Crystal & Symmetry & Case & Functional & Remark & Cell volume per atom [Å³ per atom] & experiment \\
\hline
Li4CdN2 & C2/m & +1.2% biaxial strain in the (0001) plane & LDA & - & 10.8 & - \\
Hf4SnS3Se7 & P3m1, no. 156 & uniaxial strain ε = -1.6% along [1-100] & r2SCAN+D3(BJ) & - & 24.2 & - \\
Cu2HgSiSeTe3 & P1, no. 1 & - & PET-OMAD-S (machine-learned potential) & - & 26.3 & - \\
InAl4BAs6 & P3m1, no. 156 & - & OFR2 & - & 22.1 & - \\
GeH3Br & Cmc21 & - & rVV10 & - & 16.9 & - \\
Ni5AgIn9 & P31m & +2% biaxial strain in the (0001) plane & MACE-MPA-0 (machine-learned potential) & - & 19.6 & - \\
Cd3BeS3Se & P4/mmm, no. 123 & - & PBEsol & - & 19.0 & - \\
Ti4SnSiN2 & P-6m2, no. 187 & - & PBEsol & - & 13.0 & - \\
TiWS3Se & R3m, no. 160 & - & GFN1-xTB (tight binding) & doubtful: it relaxed to a cell whose proportions differ from the given one's by over 8% & 17.1 & - \\
CdZn3S2Se2 & Pmm2, no. 25 & - & HSE06 & - & 22.8 & - \\
Cd4SSe2Te & P4/mmm, no. 123 & - & r2SCAN & - & 23.7 & - \\
Zn3Se2Te & P3m1, no. 156 & - & OFR2 & - & 24.1 & - \\
Ta2NbMo3 & R-3m, no. 166 & - & HSE06 & - & 17.2 & - \\
PdCo2Sn4 & C2/m, no. 12 & (100) plane strained biaxially by +0.8% & HSE06 & - & 18.5 & - \\
BaCuSO & Pmmm & - & PBEsol & - & 19.7 & - \\
Heusler MnCo2Si & Fm-3m & +0.8% biaxial strain in the (001) plane & PBEsol & - & 10.8 & unstrained MnCo2Si (Fm-3m): volume = 11.09 Å³/atom (diffraction) \\